Computed values

RuIrO4 (I41md) was studied in HSE06, where its electronic density of states near the Fermi level (within about 0.4 eV) equals 0.318 states/eV per atom.

Within PBEsol, LaRhAsF(101) surface (#129) (10.9 Å film) is found to have an E$_{vac}$ − E$_{F}$ of 2.7 eV.

Within BEEF-vdW, Cu substituting for Fe ($\mathrm{Cu_{Fe}}$) (next to 8 Fe) in D03 triiron aluminide (1 in 24) is found to have an electronic density of states near the Fermi level (within about 0.4 eV) of 0.937 states/eV per atom, a degree of spin polarisation around E$_{F}$ of -47.60 %, a net magnetic moment of the simulation cell (spin only) of 47.29 μB and a largest local magnetic moment (spin contribution) of 2.435 μB.

Within vdW-DF-C09, calcium stannate (#148) is found to have a ΔH$_{f}$ of -2.5 eV/atom.

Ta4Ru (I4/m) was studied in r²SCAN, where its unit-cell edge length a equals 7.291 Å, its c equals 3.201 Å, its ρ equals 16.10 g cm⁻³, its average nearest-neighbor distance ⟨d$_{NN}$⟩ equals 2.766 Å and its minimum interatomic distance equals 2.766 Å.

A neutral Cu vacancy (site 3 of 6) in Ag2Cu3In (P3m1) (48-atom cell) was studied in PBEsol, where its electronic density of states near the Fermi level (within about 0.4 eV) equals 0.316 states/eV per atom.

Fe$_{2}$Ni$_{5}$ (#166) was studied in vdW-DF-C09, where its electronic density of states near the Fermi level (within about 0.4 eV) equals 1.275 states/eV per atom, its degree of spin polarisation around E$_{F}$ equals -43.18 % and its largest local magnetic moment (spin contribution) equals 2.367 μB.

Within r²SCAN, Pb substituting for Si ($\mathrm{Pb_{Si}}$) in YCuSi (#129) (1 in 8) is found to have a unit-cell edge length a of 4.140 Å, a c of 6.619 Å, a doped-site bond distance d$_{avg}$, averaged over the 4 nearest neighbours of 2.756 Å and a relative change in volume per atom of 3.114 %.

Mn substituting for Pd ($\mathrm{Mn_{Pd}}$) in CsCl-type PdIn (1 in 16) was studied in r²SCAN, where its electronic density of states near the Fermi level (within about 0.4 eV) equals 0.357 states/eV per atom, its degree of spin polarisation around E$_{F}$ equals -10.92 % and its largest local magnetic moment (spin contribution) equals 4.024 μB.

Mg3ZnBi2Sb2N8 (P1) was studied in HSE06, where its Mg$_{2}$BiSbN$_{4}$–Zn$_{2}$BiSbN$_{4}$ mixing energy (Pmn21 endmembers as reference) equals 1.015 meV atom⁻¹.

Within HSE06, neutral Ca on the Sr site ($\mathrm{Ca_{Sr}}$) in SrCa$_{2}$LaIr (#123) (30-atom cell) is found to have an electronic density of states near the Fermi level (within about 0.4 eV) of 0.600 states/eV per atom.

A freestanding sheet of Mo₂ReS₄Se₂ (No. 8) (1 layer) was studied in optB88-vdW (remark: doubtful: it includes the strain energy of another functional's geometry), where its ΔH$_{f}$ equals -0.7 eV/atom.

Within PBEsol, Co$_{8}$Si (#139) is found to have an electronic density of states near the Fermi level (within about 0.4 eV) of 1.129 states/eV per atom, a degree of spin polarisation around E$_{F}$ of -46.21 % and a largest local magnetic moment (spin contribution) of 1.437 μB.

Within SCAN+rVV10, Mg substituting for Sc ($\mathrm{Mg_{Sc}}$) in C14 Laves phase ScTc$_{2}$ (#194) (1 in 12) (remark: doubtful: it includes the strain energy of another functional's geometry) is found to have a ΔE$_{sub}$ of 1.1 eV.

A neutral Rh vacancy in BaRhPt2Ga4 (R-3m) (32-atom cell, from the pure elements) was studied in PET-OMAD-S (machine-learned potential), where its defect formation energy equals 0.7 eV.

Within HSE06, FrNa$_{2}$SbS$_{4}$(100) surface (#121) (3.7 Å film) is found to have an ionization energy of 6.3 eV.

Nb$_{2}$Rh(101) surface (#140) (8.0 Å film) was studied in HSE06 (remark: doubtful: it includes the strain energy of another functional's geometry), where its γ$_{surf}$ equals 2.6 J m-2.

Pt$_{2}$InS$_{3}$ (#164) was studied in SevenNet-l3i5 (machine-learned potential), where its shear modulus (VRH average) equals 17.48 GPa, its Young's modulus (Voigt–Reuss–Hill average) equals 46.29 GPa, its stiffness matrix element C11 equals 103.1 GPa, its stiffness matrix element C12 equals 52.04 GPa, its stiffness matrix element C13 equals 27.90 GPa and its stiffness matrix element C33 equals 38.37 GPa.

Be$_{3}$ZnSeTe$_{3}$ (#25) was studied in HSE06, where its volume per atom equals 22 Å3/atom.

When Fe3Ge (Pm-3m) is measured, the ordered moment is 2.2 μB (for Fe, magnetization and Mossbauer spectroscopy). D03 Fe$_{3}$Ge was studied in N12, where its electronic density of states near the Fermi level (within about 0.4 eV) equals 0.932 states/eV per atom, its degree of spin polarisation around E$_{F}$ equals -2.57 % and its largest local magnetic moment (spin contribution) equals 2.439 μB.

Within N12, ScInCrWO8 (P3m1) is found to have a strong-absorption onset (α = 10 μm⁻¹) of 2.477 eV, a R at 589 nm of 17.85 %, a refractive index at a wavelength of 589 nm of 2.463, an Im(ñ) at 589 nm of 0.000, a refractive index at a wavelength of 193 nm of 1.924 and an Im(ñ) at 193 nm of 1.638.

Within PBEsol, Hf$_{3}$ZrRu$_{4}$Co$_{16}$ (#215) is found to have a total magnetic moment per atom of 1.0 μB per atom.

Ta substituting for W in WMo9 (P4/mmm) (1 in 4) was studied in HSE06, where its electronic density of states near the Fermi level (within about 0.4 eV) equals 0.453 states/eV per atom.

Within PBEsol, Sc$_{2}$NiAg (#123) is found to have a ΔH$_{f}$ of -0.4 eV/atom.

Within rVV10, a neutral Te vacancy ($\mathrm{V_{Te}}$) in Cu$_{2}$MoTe$_{4}$ (#82) (35-atom cell, from the pure elements) is found to have a defect formation energy of 2.5 eV.

Within MACE-MPA-0 (machine-learned potential), TiNiGe (#62) is found to have a volume per atom of 14 Å3/atom.

Within PBEsol, the (110) surface of PtZnIn (F-43m) (10.9 Å film) (remark: doubtful: the k-mesh, or the interpolation on it, may be too coarse) is found to have an electronic density of states near the Fermi level (within about 0.2 eV) of 0.450 states/eV per atom.

Within HSE06, CsNaHgF$_{6}$(11$\bar{2}$0) surface (#149) (5.9 Å film) (remark: doubtful: the cells may differ in a second way, such as a distortion that only some of them made, so their differences needn't come from the stated change) is found to have a calculated band-gap energy of 0.2 eV.

Within r²SCAN, a neutral O interstitial in Ti6VMoC4 (R3m) (24-atom cell) is found to have an electronic density of states near the Fermi level (within about 0.4 eV) of 0.643 states/eV per atom.

TaNb2Mo2Si10 (Fmmm) was studied in optB88-vdW (remark: doubtful: it includes the strain energy of another functional's geometry), where its ΔH$_{f}$ equals -0.2 eV/atom.

Neutral Ge on the I site ($\mathrm{Ge_{I}}$) (next to 1 Ge and 2 Sr) in a sheet of SrGe$_{2}$I$_{6}$ (27-atom cell) was studied in GAM, where its ionization energy equals 5.1 eV.

TaPd(101) surface (#123) (11.5 Å film) was studied in WC, where its E$_{vac}$ − E$_{F}$ equals 4.6 eV.